We ran PET-MAD-S 1.6 (machine-learned potential) on La$_{2}$Pt$_{6}$Zn (space group P$\bar{3}$m1) and found that its bulk modulus is 124 GPa.
When ilmenite-type CaSnO$_{3}$ is calculated with HSE06, the calculated widest gap near the Fermi level is 4.804 eV and the calculated gap between filled and empty levels is 4.804 eV. Experimentally, it has a band gap of 4.4 eV (powder, optical absorption).
When the Lu$_{2}$Au$_{2}$In(100) surface (space group P4/mbm) (slab thickness = 3.9 Å) is calculated with r2SCAN, the surface energy is 1.3 J/m2.
When the Ca$_{3}$NiIn$_{3}$Ge$_{2}$(10$\bar{1}$0) surface (space group P$\bar{6}$2m) (slab thickness = 6.3 Å) is calculated with PBEsol, the work function is 3.6 eV.